First-principles data

| crystal | symmetry | system | method | result | observed |
|---|---|---|---|---|---|
| Ti2AlC MAX phase | P63/mmc | Nb substituting for Ti, 1 in 16 | r2SCAN | lattice parameter a 3.061 Å; lattice constant c 13.71 Å; ⟨dNN⟩ (dopant site, 3-fold coordination) 2.145 Å; relative change in mean atomic volume 0.350 % | - |
| KCuO | I4/mmm | Rb substituting for K, 1 in 12 | r2SCAN | lattice parameter a 9.282 Å; lattice constant c 5.519 Å; ⟨dNN⟩ (dopant site, 4-fold coordination) 2.845 Å; relative change in mean atomic volume 1.001 % | - |
| PbSn3Te4 | No. 65 | arsenic-for-tellurium substitution (AsTe) (next to 2 Pb and 4 Sn), site fraction 1/16 | r2SCAN | lattice parameter a 8.929 Å; lattice constant b 12.77 Å; lattice constant c 4.533 Å; ⟨dNN⟩ (dopant site, 6-fold coordination) 2.975 Å; relative change in mean atomic volume -2.033 % | - |
| Au7Zn | No. 225 | gallium-for-zinc substitution (GaZn), site fraction 1/4 | r2SCAN | lattice parameter a 8.193 Å; ⟨dNN⟩ (dopant site, 12-fold coordination) 2.915 Å; relative change in mean atomic volume 0.222 % | - |
| NiCu3 | No. 166 | platinum-for-copper substitution (PtCu) (site 3 of 4), dopant: Pt, 4.17% | r2SCAN | lattice parameter a 2.516 Å; lattice constant c 49.40 Å; ⟨dNN⟩ (dopant site, 12-fold coordination) 2.554 Å; relative change in mean atomic volume 1.447 % | - |
| Co2AlSi | No. 225 | - | r2SCAN | lattice parameter a 5.570 Å | - |
| Nb4VC5 | No. 12 | boron-for-carbon substitution (B(C)) (next to 4 Nb and 2 V), site fraction 1/15 | r2SCAN | lattice parameter a 10.40 Å; lattice constant b 3.134 Å; lattice constant c 7.680 Å; ⟨dNN⟩ (dopant site, 6-fold coordination) 2.231 Å; relative change in mean atomic volume 0.482 % | - |
| U2O2Te | No. 139 | - | PBEsol | lattice parameter a 3.878 Å; lattice constant c 12.15 Å | a = 3.964, c = 12.564 Å (tetragonal) |
| CoNiCu6 | No. 156 | - | r2SCAN | lattice parameter a 2.500 Å; lattice constant c 16.64 Å; calculated density 9.202 g/cm³; mean nearest-neighbour distance 2.499 Å; minimum nearest-neighbour distance 2.497 Å | - |
| Ba3RhC3N3 | No. 176 | aluminum-for-carbon substitution (AlC), site fraction 1/12 | r2SCAN | lattice parameter a 9.285 Å; lattice constant c 5.846 Å; average nearest-neighbor distance at the doped site 1.750 Å; relative change in mean atomic volume 2.575 % | - |
| Ga2Al10SiAs5Sb6 | No. 156 | intermediate defect pair | r2SCAN | lattice parameter a 8.343 Å; lattice constant c 20.74 Å; minimum Si–Si separation 5.809 Å | - |
| D022 VPd3 | - | - | r2SCAN | lattice parameter a 3.855 Å; lattice constant c 7.785 Å | a = 3.847, c = 7.753 Å (D022) |
| CdGe2O5 | No. 2 | bismuth-for-cadmium substitution (BiCd), site fraction 1/4 | r2SCAN | lattice parameter a 5.422 Å; lattice constant b 5.608 Å; lattice constant c 6.977 Å; ⟨dNN⟩ (dopant site, 8-fold coordination) 2.504 Å; relative change in mean atomic volume 3.400 % | - |
| Ta3Mo3CN3 | P4mm | W substituting for Mo (next to 2 N), 1 in 12 | r2SCAN | lattice parameter a 3.044 Å; lattice constant c 12.64 Å; ⟨dNN⟩ (dopant site, 2-fold coordination) 2.173 Å; relative change in mean atomic volume 0.025 % | - |
| OsSi2 | No. 64 | - | r2SCAN | lattice parameter a 10.17 Å; lattice constant b 8.107 Å; lattice constant c 8.222 Å; calculated density 9.656 g/cm³; mean nearest-neighbour distance 2.457 Å; minimum nearest-neighbour distance 2.453 Å | a = 10.15, b = 8.117, c = 8.223 Å (on the paper's own axes), density 9.66 g/cm³ (orthorhombic) |
| B3As2Sb | I-4m2 | Si substituting for As, 1 in 10 | r2SCAN | lattice parameter a 3.486 Å; lattice constant c 14.86 Å; ⟨dNN⟩ (dopant site, 4-fold coordination) 2.061 Å; relative change in mean atomic volume -0.558 % | - |